Formula, Symmetry, Case, measured, Method, Remark, net spin moment [μB per atom]
SnNd2LaO, "P4/mmm, tetragonal", "+2% biaxial strain in the (001) plane, other dimensions held", -, hybrid DFT (HSE06), "doubtful: the run may have ended in a false, metastable or unconverged electronic or spin state", 1.61
Fe2Cu6GeS8, "P-4m2, tetragonal", -, -, DFT-PBEsol, not the ground state, 0.29
CrRb3H6, "Fm-3m, cubic", -, -, DFT (LDA), -, 0.30
InZnVF6, P312, spins ferromagnetic, -, WC, -, 0.22
Hf2Ti2O7, "C2/m, monoclinic", -, -, LDA (VWN), -, 0.18
NbRuBa2O6, "I4/mmm, tetragonal", -, -, DFT (r2SCAN), -, 0.10
V2CuO6, "P-1, triclinic", "+2% uniaxial strain along [001], other dimensions held", -, DFT (r2SCAN), -, 0.11
Fe3S4, "R-3m, rhombohedral", on the lattice of Bi3S4, "unstrained Fe3S4 (Fd-3m): saturation moment per atom 0.5343 μB (powder, 5 K, magnetometry)", rVV10, -, 0.87